{"compound": "ZrCuGe", "space_group": "P6₃/mmc", "method": "PET-OMat-S (machine-learned potential)", "bulk modulus [GPa]": 124}
{"compound": "BaCu₂Al", "space_group": "R3̄m", "system": "+0.75% uniaxial strain along [0001]", "method": "LDA", "volume [Å³/atom]": 21.6}
{"compound": "Mg₂AuRh", "space_group": "P4/mmm", "method": "LDA", "formation energy [eV/atom]": -0.59}
{"compound": "InSb (indium antimonide)", "space_group": "Cmcm", "system": "+3.6% biaxial strain in the (010) plane", "measured": "unstrained InSb (F-43m): volume 33.85 Å³/atom (diffraction)", "method": "SevenNet-0 (machine-learned potential)", "remark": "doubtful", "volume [Å³/atom]": 31.7}
{"compound": "Pt₂B", "space_group": "P6₃/mmc", "method": "rMS-RPBEl", "formation energy [eV/atom]": -0.19}
{"compound": "TaWPd₂", "space_group": "P4mm", "method": "r2SCAN+SOC", "density of states within about 0.2 eV of the Fermi level [states/eV per atom]": 0.993, "mean Fermi velocity [10⁵ m/s]": 2.606}
{"compound": "tetragonal double perovskite Sr₂CdWO₆", "system": "at 6 GPa", "measured": "Sr2CdWO6 (P21/c) at ambient pressure: highest zone-centre phonon 824 cm⁻¹ (powder, Raman)", "method": "r2SCAN+D3(BJ)-ATM", "remark": "without LO-TO splitting", "highest zone-center phonon [cm-1]": 875}
{"compound": "FrRb₂I₂Br", "space_group": "Cm", "method": "r²SCAN", "volume [Å³/atom]": 51.0}
{"compound": "K₄H₃F", "space_group": "I4/mmm", "method": "r²SCAN", "hole mass (harmonic mean over directions) [m_e]": 1.302}
{"compound": "MgZnP", "space_group": "C2/m", "method": "GGA-PBEsol", "lowest optical phonon at the zone centre (negative if imaginary) [cm⁻¹]": 83.73}
{"compound": "Al₅BN₆", "space_group": "P31m", "system": "+3% uniaxial strain along [0001]", "method": "GGA-PBEsol", "lowest optical phonon at the zone centre (negative if imaginary) [cm⁻¹]": 245.3, "mean lattice thermal conductivity at 300 K [W/(m K)]": 108.5, "lattice thermal conductivity across the c axis at 300 K [W/(m K)]": 108.3, "lattice thermal conductivity along the c axis at 300 K [W/(m K)]": 108.8, "mean lattice thermal conductivity at 300 K with a single isotope of each element [W/(m K)]": 109.1}
{"compound": "PtS₂Cl₂", "space_group": "C2/m", "system": "+0.8% uniaxial strain along [010]", "method": "vdW-DF-cx", "volume [Å³/atom]": 20.5}
{"compound": "K₅H₄Cl", "space_group": "Immm", "method": "SOGGA", "lowest optical phonon at the zone centre (negative if imaginary) [cm⁻¹]": 44.90, "mean electronic relative permittivity": 2.746, "long-wavelength refractive index (mean over directions)": 1.657}
{"compound": "AuBiF₄", "space_group": "I4₁/amd", "method": "SevenNet-l3i5 (machine-learned potential)", "lowest optical phonon at the zone centre (negative if imaginary) [cm⁻¹]": -54.96}
{"compound": "CaAuSi₃", "space_group": "I4mm", "system": "on the lattice of CaCuSi3", "method": "GGA-PBEsol", "resistivity from phonons at 300 K (in the basal plane) [μΩ cm]": 13.84, "resistivity from phonons at 300 K (along c) [μΩ cm]": 45.83, "electron-phonon coupling constant λ": 0.494, "electrons' mean free path at 300 K [nm]": 9.020}
{"compound": "Ba6Sr2MgCa3", "space_group": "Imm2", "method": "SOGGA", "volume [Å³/atom]": 48.0}
{"compound": "SnHf₂SiO₈", "space_group": "C2/m", "method": "PET-OMAD-S (machine-learned potential)", "remark": "without LO-TO splitting", "highest zone-center phonon [cm-1]": 798}
{"compound": "AlSbO₄ (aluminum antimonate)", "space_group": "Cmmm", "method": "SOGGA11", "volume [Å³/atom]": 10.5}
{"compound": "MgCaZn₃O₅", "space_group": "Imm2", "method": "SOGGA", "formation energy [eV/atom]": -1.89}
{"compound": "TiTaWMo", "space_group": "Cmm2", "method": "EAM (force field)", "shear modulus (Hill average) [GPa]": 86.23, "Young's modulus (Hill average) [GPa]": 226.4, "Poisson's ratio (Hill average)": 0.313, "longitudinal speed of sound in a polycrystal [km/s]": 5.001, "transverse speed of sound in a polycrystal [km/s]": 2.611, "elastic Debye temperature [K]": 340.3}
{"compound": "Sc₂NbZn", "space_group": "P4/mmm", "system": "-2.4% biaxial strain in the (100) plane", "method": "r²SCAN", "lowest optical phonon at the zone centre (negative if imaginary) [cm⁻¹]": 129.2}
{"compound": "In₃AlO₆", "space_group": "R3̄", "method": "r2SCAN+D3(BJ)", "electron effective mass [m_e]": 0.25}
{"compound": "Ge₇Sb", "space_group": "R3m", "method": "MACE-MPA-0 (machine-learned potential)", "highest zone-centre vibration of the computed cell [cm⁻¹]": 160.1}
{"compound": "CuAgGe₄P₆", "space_group": "Cm", "method": "MACE-MPA-0 (machine-learned potential)", "volume [Å³/atom]": 20.0}